Q: What does optB88-vdW give for orthorhombic Cu3Ge (uniaxially strained by -2% along [100])?
A: The density of states within about 0.2 eV of the Fermi level is 0.271 states/eV per atom.

Q: What does PBEsol+SOC give for OsPd8 (space group I4/mmm, #139)?
A: The density of states within about 0.2 eV of the Fermi level is 1.621 states/eV per atom, the largest spin moment on one atom is 0.092 μB and the largest orbital moment on one atom, in size is 0.014 μB.

Task: estimate the r²SCAN result for HfMnRhNi (space group F-43m, #216).
Answer: density of states within about 0.2 eV of the Fermi level 0.718 states/eV per atom, mean Fermi velocity 4.362 10⁵ m/s, spin polarisation near the Fermi level -12.35 % and largest spin moment on one atom 4.037 μB

Q: What does PBEsol give for FePd4Ni4 (space group C2/m, #12) (+2% biaxial strain in (100), no Poisson relaxation)?
A: The density of states within about 0.2 eV of the Fermi level is 1.204 states/eV per atom, the spin polarisation near the Fermi level is -73.85 %, the largest spin moment on one atom is 3.183 μB, the energy relative to the unstrained cell is 14.44 meV/atom and the mean in-plane stress, positive in tension is 8.587 GPa.

Task: estimate the r²SCAN result for CoNi2Ga (space group P4/mmm).
Answer: density of states within about 0.2 eV of the Fermi level 0.582 states/eV per atom, mean Fermi velocity 2.850 10⁵ m/s, spin polarisation near the Fermi level -62.22 % and largest spin moment on one atom 1.750 μB

Task: estimate the HSE12 result for Zr3AlO (space group Cmcm, #63) (+1.5% biaxial strain in (001), no Poisson relaxation).
Answer: density of states within about 0.2 eV of the Fermi level 0.387 states/eV per atom, energy relative to the unstrained cell 8.127 meV/atom and mean in-plane stress, positive in tension 4.908 GPa

Task: estimate the r2SCAN-L result for Y2CoMnO6 (space group R-3, #148).
Answer: density of states within about 0.2 eV of the Fermi level 0.166 states/eV per atom, spin polarisation near the Fermi level 99.98 % and largest spin moment on one atom 3.087 μB

Task: estimate the vdW-DF3-opt1 result for Pd5Au (space group P4/mmm, #123).
Answer: density of states within about 0.2 eV of the Fermi level 1.820 states/eV per atom

Task: estimate the MS-PBEl result for Fe2MnNi (space group Fm-3m, #225) (same cell size and shape as Fe2MnPt).
Answer: density of states within about 0.2 eV of the Fermi level 1.096 states/eV per atom, mean Fermi velocity 2.653 10⁵ m/s, spin polarisation near the Fermi level -63.84 % and largest spin moment on one atom 3.191 μB

Q: What does r²SCAN give for Sr2IrAl2 (space group C2/m)?
A: The density of states within about 0.2 eV of the Fermi level is 0.595 states/eV per atom.

In the lab, MnO2 (P42/mnm) shows an ordered moment of 2.34 μB (for Mn).
Q: What does PBEsol give for pyrolusite (MnO2)?
A: The density of states within about 0.2 eV of the Fermi level is 0.241 states/eV per atom and the largest spin moment on one atom is 2.133 μB.

Q: What does LDA give for Ti6CoAu (space group I4/mmm)?
A: The density of states within about 0.2 eV of the Fermi level is 1.177 states/eV per atom.